GGA-PBEsol predicts that Be₂CdS₂Se in Imm2 (-1.6% [100] uniaxial strain) (remark: without LO-TO splitting) has a highest zone-center phonon of 565 cm-1.
HSE gives SnCuYSe₂S in Cc a calculated band gap of 2.0 eV.
PET-OMat-S (machine-learned potential) predicts that GaAgMn in P6₃/mmc has an elastic constant C44 of 21.89 GPa, a Poisson's ratio (Hill average) of 0.371, a longitudinal speed of sound in a polycrystal of 3.809 km/s, a transverse speed of sound in a polycrystal of 1.722 km/s and an elastic Debye temperature of 229.3 K.
HSE gives Ba3Zr2SnO9 in P-3m1 (remark: doubtful: it includes the strain energy of another functional's geometry) a formation energy of -3.1 eV/atom.
r2SCAN+SOC gives Rh₃TiSc₂ in P4/mmm a calculated band gap of 0.0 eV.
r2SCAN+rVV10 predicts that ordered Ge₀.₅Si₀.₅C in P-6m2 (+1% uniaxial deformation along [11-20], cell otherwise fixed) has an energy relative to the unstrained cell of 2.245 meV/atom and a uniaxial stress, positive in tension of 4.909 GPa.
HSE gives ordered MgS₀.₈Te₀.₂ in I-4m2 (+2.25% (001) biaxial strain, out-of-plane dimension fixed) a calculated band gap of 2.5 eV.
GFN1-xTB (tight binding) gives InAl3P3As in Pm (on the lattice of GaAl3P3As) a lowest optical phonon at the zone centre (negative if imaginary) of 26.64 cm⁻¹.
GGA-PBEsol gives PtPdCa₂ in Fm-3m a formation energy of -0.7 eV/atom.
MN15-L gives TaRb₂FrO₄ in I-42m (+2% (001) biaxial strain) a calculated smallest direct gap of 3.228 eV.
HSE gives SiO2 in I-4 a calculated smallest direct gap of 7.480 eV. Experimentally, SiO2 (P42/mnm) has an optical gap of 8.75 eV (single crystal, 290 K, optical absorption threshold).
r²SCAN gives Pt₃S in Cmcm a volume of 16 Å³/atom.
LDA gives ZnPd₄La in Cmmm a calculated band gap of 0.0 eV.
r²SCAN gives AuAlBa₂ in P3m1 a formation energy of -0.4 eV/atom.
HSE gives Pt₄Hf in I4/m a volume of 16 Å³/atom.
PBEsol+U gives ordered Cd₀.₅Hg₀.₂₅Zn₀.₂₅Te in P3m1 (+4.5% shear, axes [0001] and [11-20]) (remark: doubtful: the gap is so narrow that the bands may be crossed or inverted) a calculated smallest direct gap of 0.130 eV.